compound	space group	system	theory	remark	V/N [Å³/atom]	measured
tetragonal TaRu2Co	P4/mmm, No. 123	-	PBE	-	13.9	-
B2 PdCu	Pm-3m, No. 221	-	LDA	-	12.6	volume 13.34 Å³/atom (diffraction)
monoclinic In3GaSbAs3	Pm, No. 6	-1.5% equibiaxial strain in (001)	PBE	-	29.2	-
SrHfO3	Amm2	-	PBE	doubtful	14.1	-
hexagonal HfZrN2	P-6m2, No. 187	under uniaxial strain of +1% in the [1-100] direction	optB86b-vdW	-	11.8	-
trigonal Cs3LuV2O8	P-3m1, No. 164	-	PBE+U	-	19.5	-
trigonal PbSi3C2Ge2	P3m1, No. 156	-	LDA	-	15.7	-
orthorhombic TaNbAsP	Imm2, No. 44	under an applied pressure of 10 GPa	LDA	-	15.5	-
C16 Zr2Ni	I4/mcm	-	r2SCAN	-	18.3	volume 18.47 Å³/atom (diffraction)
rhombohedral YV3O6	R3, No. 146	-	r2SCAN+D3(BJ)	-	10.7	-
alpha-GaF3	-	-	PET-OMAD-S (machine-learned potential)	-	11.8	volume 11.77 Å³/atom (293 K, diffraction)
tetragonal Sr2HfTiO6	I4/m, No. 87	-1% equibiaxial strain in (001)	SevenNet-l3i5+D3(BJ) (machine-learned potential)	-	12.7	-